Simulation summary

PBEsol predicts that CsCl-type LiAg (remark: doubtful) has an average Fermi velocity of 8.723 10⁵ m/s.

PBEsol gives tetragonal ordered Sc0.5Al0.5N [#123] an isotropic aggregate VS of 6.525 km/s and a θD from the mean sound velocity of 996.9 K.

PBEsol+SOC gives cubic LiI (remark: doubtful: it includes the strain energy of another functional's geometry) a ΔHf of -1.36 eV atom⁻¹. Measurements on it find a formation enthalpy of -1.4013 eV/atom (298.15 K).

r²SCAN gives orthorhombic WMoIrAg [#25] a calculated bandgap of 0.00 eV.

PBEsol predicts that orthorhombic Ba2Si [#62] has an incompressibility of 26 GPa.

revPBE predicts that HfSiC2 [P3m1] (+0.8% biaxial strain in the (0001) plane) has a mh* (harmonic average over directions) of 1.411 m_0, an E_strained − E_unstrained of 1.257 meV per atom and a mean in-plane normal stress in the tension-positive convention of 1.881 GPa.

PBE gives cubic YC6 [#221] (on the lattice of YB6) a N(E) within ~0.2 eV of EF of 0.316 states/eV per atom.

PBEsol gives tetragonal WTiGe2Si2 [#99] a N(E) within ~0.2 eV of EF of 0.335 states/eV per atom, a polycrystalline shear modulus in the Voigt-Reuss-Hill approximation of 133.0 GPa, an isotropic Young's modulus in the Voigt–Reuss–Hill (VRH) scheme of 316.2 GPa, an elastic stiffness constant C11 of 274.4 GPa, an elastic stiffness constant C12 of 140.6 GPa and an elastic stiffness constant C13 of 86.92 GPa.

PBEsol gives hexagonal LaAlSi [#187] (on the lattice of SrAlSi) (remark: doubtful) a N(E) within ~0.2 eV of EF of 0.295 states/eV per atom.

LDA predicts that B1 LiH has an isotropic aggregate VP of 10.95 km/s, an isotropic aggregate VS of 7.439 km/s and a θD from the mean sound velocity of 1235 K. Experimentally, it has a longitudinal speed of sound of 10.05 km/s (polycrystal, 298 K, 7Li isotope, ultrasound), a transverse speed of sound of 6.83 km/s (polycrystal, 298 K, 7Li isotope, Voigt average of single-crystal constants, ultrasound) and a Debye temperature of 1083 K (300 K, from elastic constants, from ultrasonic elastic constants).

SCAN gives antifluorite Mg2Sn [Fm-3m] (on the lattice of Mg2Pb) a N(E) within ~0.2 eV of EF of 0.061 states/eV per atom.

PBEsol predicts that CsCl-type TiRu (+2% biaxial strain in the (110) plane) (remark: without LO-TO splitting) has a highest Γ-point phonon frequency of 227 1/cm.

PBEsol predicts that half-Heusler TiNiGe has an elastic stiffness constant C44 of 99.85 GPa, a VRH Poisson's ratio of 0.263, an isotropic aggregate VP of 6.420 km/s, an isotropic aggregate VS of 3.643 km/s and a θD from the mean sound velocity of 493.8 K.

PBEsol gives tetragonal Ca2BeN2 [#139] a theoretical density of 2.744 g/cm3, a mean nearest-neighbour distance of 1.889 Å, a lattice parameter along the a axis of 3.516 Å, a lattice parameter c of 11.47 Å and an average nearest-neighbor distance at the 2-coordinate Be site of 1.542 Å.

LDA predicts that half-Heusler MgCuBi has a lowest optical phonon frequency at Γ (imaginary shown as negative) of 148.4 1/cm.

PBEsol predicts that monoclinic SrMg2Sb2 [#12] has an incompressibility of 41 GPa.

rVV10 predicts that cubic Li2CuGe [#216] has a volume per atom of 13.7 Å³/atom.

r²SCAN gives hexagonal TiS [#187] a N(E) within ~0.2 eV of EF of 0.153 states/eV per atom and an average Fermi velocity of 2.436 10⁵ m/s.

PBE+D3(BJ) predicts that rock-salt BaTe [Fm-3m] (+2% biaxial strain in the (110) plane) (remark: doubtful) has an electron band mass of 0.29 m_0.

PBEsol gives cubic Be2C [#225] an incompressibility of 207 GPa.

PET-OMat-S+D3(BJ) (machine-learned potential) predicts that monoclinic Ga2AlP2Sb [#8] has a θD from the mean sound velocity of 359.4 K.

PBE gives Rh [Fm-3m] a VRH Poisson's ratio of 0.254, an isotropic aggregate VP of 6.117 km/s, an isotropic aggregate VS of 3.513 km/s and a θD from the mean sound velocity of 480.3 K. Experimentally, Rh (Fm-3m) has a Poisson's ratio of 0.27, a longitudinal speed of sound of 6190 m/s (fcc, 293 K), a transverse speed of sound of 3465 m/s (polycrystal, 293 K) and a Debye temperature of 480 K (low-temperature value).

r²SCAN predicts that D022 VAl3 [I4/mmm] (-2.4% uniaxial strain along [110], other dimensions held) has an average Fermi velocity of 2.283 10⁵ m/s, an E_strained − E_unstrained of 8.981 meV per atom and a uniaxial stress (tension positive) of -8.622 GPa.

r²SCAN predicts that antiperovskite Rb3AuO has a theoretical density of 4.644 g/cm3, a mean nearest-neighbour distance of 2.986 Å, a lattice parameter along the a axis of 5.516 Å and an average nearest-neighbor distance at the 2-coordinate Rb site of 2.758 Å. In the lab, it shows a = 5.501 Å (diffraction).